CuIn₂ (I4/mmm, tetragonal)
functional: PBE+D3(BJ)
mean atomic volume: 20 Å³/atom

ordered In₀.₇₅Al₀.₂₅N (Cm, monoclinic), -1.5% equibiaxial strain in (001)
functional: RPBE
mean atomic volume: 15 Å³/atom

ordered Sn₀.₅Ge₀.₂₅Si₀.₂₅O₂ (Pmmm, orthorhombic)
functional: PBE
maximum first-shell Si–neighbour separation r_max: 1.963 Å

ordered In₀.₅Al₀.₅N (P3m1, trigonal)
functional: r²SCAN
CBM effective mass: 0.17 m₀

HfSnS₄ (P-3m1, trigonal)
functional: optB88-vdW
mh* (harmonic average over directions): 0.762 m₀

CaAl₂HfO₆ (Pmma, orthorhombic), Pmma chemical order, 33% hetero-pairs
functional: PBEsol
ΔE relative to the Imm2 configuration: 53.05 meV atom⁻¹

BaAl₂TiO₆ (R32, rhombohedral)
functional: PBEsol
enthalpy of formation: -2.8 eV per atom

NiAg₂Al₃ (P4/mmm, tetragonal), -1.5% equibiaxial strain in (001)
functional: PBE
out-of-plane strain normal to (001): 2.961 %

CoPdNiSi₆ (Imm2, orthorhombic), [010] axis strained by +1.6%, remaining dimensions unchanged
functional: r²SCAN
calculated bandgap: 0.0 eV

Sr₂FeTaO₆ (P4/mmm, tetragonal), -0.8% strain applied along the [100] axis
functional: r²SCAN
mean atomic volume: 13 Å³/atom
measured: unstrained Sr2FeTaO6 (P21/c): volume 12.57 Å³/atom (diffraction)

SiO₂ (C2/c, monoclinic), +1.6% equibiaxial strain in (010)
functional: Tersoff (force field)
strain-induced change in total energy: 3.038 meV atom⁻¹
average of the two in-plane principal stresses (tension taken as positive): 1.906 GPa

ordered Zn₀.₅Hg₀.₅S₀.₅Se₀.₅ (R3m, rhombohedral), cell parameters taken from CdHgSSe
functional: MACE-MPA-0 (machine-learned potential)
lowest zone-center optical phonon frequency (negative if imaginary): 37.14 cm^-1